## ordered Sn0.25Si1.75GeC (space group P3m1, trigonal), at 10 GPa
GGA-PBEsol results
remark: doubtful: the cells may differ in a second way, such as a distortion that only some of them made, so their differences needn't come from the stated change
a-axis lattice constant: 2.958 Å
cell parameter along the c axis: 29.27 Å
crystallographic density Dx: 4.896 g/cc
average nearest-neighbor distance ⟨dNN⟩: 2.063 Å
smallest first-neighbour distance of germanium: 2.427 Å
longest Ge–neighbour distance in the first coordination sphere: 2.947 Å

## Ta2NbN3 (space group P-6m2, hexagonal)
GGA-PBE results
mean density of states in a window of roughly ±0.4 eV centred on EF: 0.279 states/eV per atom

## MgZn2O3 (space group Cm, monoclinic)
PW91 results
remark: doubtful: it includes the strain energy of another functional's geometry
energy per atom referenced to the Imm2 atomic arrangement: 0.638 meV/atom

## reidite (ZrSiO4) (space group I41/a), +2% biaxial strain in the (100) plane
GGA-PBEsol results
remark: without LO-TO splitting
highest phonon wavenumber at q = 0 (without LO–TO splitting): 862 cm-1
observed: unstrained ZrSiO4 (I41/a): highest zone-centre phonon = 887 cm⁻¹ (298 K, Raman)

## In4Te2SeS (space group P3m1), +3% biaxial strain in the (0001) plane
HSE06@PBE results
remark: doubtful: the step to a band edge, which was taken from another method's bands, may not hold here
computed Eg: 0.00 eV

## YTaO4 (space group P-4m2)
HSE06@PBE results
computed minimum vertical band gap: 4.768 eV
observed: YTaO4 (C2/c): band gap = 5.0 eV (transmittance)

## Y3ScSi6N8O6 (space group Cm, monoclinic)
HSE results
computed Eg: 4.00 eV

## Cd6S3SeTe2 (space group P3m1), +1% biaxial strain in the (11-20) plane
LDA results
a-axis lattice constant: 4.277 Å
cell parameter along the c axis: 21.15 Å
crystallographic density Dx: 5.535 g/cc
average nearest-neighbor distance ⟨dNN⟩: 2.569 Å
smallest first-neighbour distance of selenium: 2.600 Å
longest Se–neighbour distance in the first coordination sphere: 2.615 Å

## ordered MoS0.25Se1.25Te0.5 (space group P3m1, trigonal), +1.6% biaxial strain in the (0001) plane
WC results
remark: doubtful: the gap is so narrow that the bands may be inverted
average electron effective mass: 0.71 m₀

## KLaZr2O6 (space group I-42m, tetragonal)
GGA-PBEsol results
V/N: 13.6 A^3/atom

## In6AlPAs6 (space group Cm)
r²SCAN results
a-axis lattice constant: 14.10 Å
unit-cell parameter b: 4.248 Å
cell parameter along the c axis: 12.76 Å
crystallographic density Dx: 5.225 g/cc
average nearest-neighbor distance ⟨dNN⟩: 2.574 Å
conventional unit-cell parameter β: 95.70 °

## ordered CoPtSi0.5Ge0.5 (space group P3m1, trigonal)
PET-OMat-S (machine-learned potential) results
bulk modulus: 157 GPa

## calcite-type cadmium carbonate, +4.5% biaxial strain in the (0001) plane, other dimensions held
rVV10 results
hole effective mass mh* harmonically averaged over directions: 1.956 m₀
total energy per atom referenced to zero strain: 34.78 meV/atom
average in-plane stress (σxx + σyy)/2 (tensile > 0): 9.779 GPa

## rock salt sodium bromide (space group Fm-3m, cubic)
r²SCAN results
crystallographic density Dx: 3.274 g/cc
average nearest-neighbor distance ⟨dNN⟩: 2.966 Å
a-axis lattice constant: 5.932 Å
average distance from the Br site to its 6 nearest neighbors: 2.966 Å
observed: density = 3.2 g/cm³ (single crystal, 293 K), a = 5.96 Å (rock-salt (B1), 298 K)

## SnPt3S2Se6, sheet, -0.8% uniaxial strain along a shortest lattice vector
PET-OMat-S (machine-learned potential) results
total energy per atom referenced to zero strain: 0.480 meV/atom
σ2D (uniaxial, tensile positive): -0.499 N/m

## CsSn4As3 (space group P4/mmm, tetragonal)
GGA-PBE results
remark: doubtful
cell parameter along the c axis: 11.03 Å